{"formula": "AlAuCa2O4", "sg": "P4/mmm, tetragonal", "xc": "MACE-MPA-0 (machine-learned potential)", "bulk modulus B0 [GPa]": 116}
{"formula": "MnAlSr2O5F", "sg": "Pmmm, orthorhombic", "xc": "MACE-MPA-0 (machine-learned potential)", "remark": "not the ground state", "bulk modulus B0 [GPa]": 132}
{"formula": "MoTiMn2O7", "sg": "Cm, monoclinic", "xc": "MACE-MPA-0 (machine-learned potential)", "bulk modulus B0 [GPa]": 104}
{"formula": "CuPt-ordered Ga2PAs", "xc": "GFN1-xTB (tight binding)", "bulk modulus B0 [GPa]": 63}
{"formula": "germanium(II) sulfide", "sg": "Fm-3m, cubic", "xc": "rVV10", "bulk modulus B0 [GPa]": 62, "measured": "GeS (alpha-SnS type, Pnma): bulk modulus 40.7 GPa"}
{"formula": "lithium indium ditelluride", "sg": "R3m, rhombohedral", "xc": "DFT-PBE", "bulk modulus B0 [GPa]": 26}
{"formula": "WMoS4", "sg": "P-6m2", "xc": "GFN1-xTB (tight binding)", "remark": "doubtful: it relaxed to a cell whose proportions differ from the given one's by over 8%", "bulk modulus B0 [GPa]": 59}
{"formula": "ZnCdMg2Se4", "sg": "Cm, monoclinic", "xc": "MACE-MPA-0 (machine-learned potential)", "bulk modulus B0 [GPa]": 46}
{"formula": "niobium monophosphide", "sg": "P6_3/mmc, hexagonal", "xc": "DFT-PBEsol", "bulk modulus B0 [GPa]": 147, "measured": "NbP (I41md): bulk modulus 207 GPa (synchrotron XRD in a diamond anvil cell)"}
{"formula": "rock-salt TlBr", "sg": "Fm-3m", "case": "on the lattice of TlCl", "xc": "DFT-PBE", "bulk modulus B0 [GPa]": 28, "measured": "unstrained TlBr (CsCl type, Pm-3m): bulk modulus 22.4 GPa (300 K, adiabatic)"}
{"formula": "TaNb2ZrN4", "sg": "Cm, monoclinic", "xc": "MACE-MPA-0 (machine-learned potential)", "bulk modulus B0 [GPa]": 336}
{"formula": "AuCu3-type In3Sc", "sg": "Pm-3m, cubic", "xc": "MACE-MPA-0 (machine-learned potential)", "bulk modulus B0 [GPa]": 57}
{"formula": "CaSrS2", "sg": "R-3m, rhombohedral", "xc": "DFT (LDA)", "bulk modulus B0 [GPa]": 63}
{"formula": "wurtzite boron nitride", "xc": "vdW-DF-C09", "bulk modulus B0 [GPa]": 381, "measured": "bulk modulus 390 GPa (wurtzite, angle-dispersive XRD)"}
{"formula": "RuCo2Ni2Si10", "sg": "R3m", "xc": "PET-OMat-S (machine-learned potential)", "bulk modulus B0 [GPa]": 150}
{"formula": "ZrGeO4", "sg": "Pmn21", "xc": "SevenNet-0+D3(BJ) (machine-learned potential)", "bulk modulus B0 [GPa]": 205, "measured": "ZrGeO4 (I41/a): bulk modulus 238 GPa (high-pressure angle-dispersive powder X-ray diffraction)"}
{"formula": "AlScLa2O6", "sg": "C2/m, monoclinic", "xc": "SevenNet-0 (machine-learned potential)", "bulk modulus B0 [GPa]": 158}
{"formula": "Cd6SeSTe4", "sg": "C222", "xc": "PET-MAD-S 1.6+D3(BJ) (machine-learned potential)", "bulk modulus B0 [GPa]": 44}
{"formula": "CdMg4Te5", "sg": "R3m, rhombohedral", "xc": "MACE-MPA-0 (machine-learned potential)", "bulk modulus B0 [GPa]": 34}
{"formula": "NaMgF3", "sg": "Cmcm", "case": "started as Cmcm", "xc": "DFT-r2SCAN", "bulk modulus B0 [GPa]": 72, "measured": "bulk modulus 54 GPa (powder, high-pressure XRD equation of state extrapolated to zero pressure)"}
{"formula": "β-Y2Si2O7", "sg": "C2/m", "xc": "PET-OMAD-S (machine-learned potential)", "bulk modulus B0 [GPa]": 141, "measured": "Y2Si2O7 (γ, P21/c): bulk modulus 112 GPa (ceramic)"}
{"formula": "molybdenum", "xc": "AM05", "bulk modulus B0 [GPa]": 285, "measured": "bulk modulus 261.2 GPa (bcc, polycrystal, 298 K)"}
{"formula": "Nb2TaP3", "sg": "C2, monoclinic", "xc": "PET-OMAD-S (machine-learned potential)", "bulk modulus B0 [GPa]": 185}
{"formula": "L12 FeNi3", "xc": "MACE-MPA-0 (machine-learned potential)", "bulk modulus B0 [GPa]": 212}
{"formula": "Mo2Ti5C3N4", "sg": "Imm2, orthorhombic", "xc": "PET-OMAD-S (machine-learned potential)", "bulk modulus B0 [GPa]": 278}
{"formula": "SnZn2GeO6", "sg": "R3, rhombohedral", "xc": "DFT-PBE", "bulk modulus B0 [GPa]": 179}
{"formula": "Hf4C3N", "sg": "Pm-3m, cubic", "xc": "DFT-PBEsol", "bulk modulus B0 [GPa]": 266}
{"formula": "Cd7SeTe6", "sg": "R-3m, rhombohedral", "xc": "PET-OMAD-S (machine-learned potential)", "bulk modulus B0 [GPa]": 54}
{"formula": "indium monobromide", "sg": "Cmcm, orthorhombic", "xc": "DFT-PBEsol", "bulk modulus B0 [GPa]": 22}
{"formula": "NbNaO2", "sg": "P6_3/mmc, hexagonal", "xc": "PET-OMat-S (machine-learned potential)", "bulk modulus B0 [GPa]": 137}
{"formula": "NiSiN2", "sg": "P3m1", "xc": "MACE-MPA-0 (machine-learned potential)", "bulk modulus B0 [GPa]": 147}
{"formula": "GaInAsBi", "sg": "P3m1, trigonal", "xc": "DFT (LDA)", "bulk modulus B0 [GPa]": 53}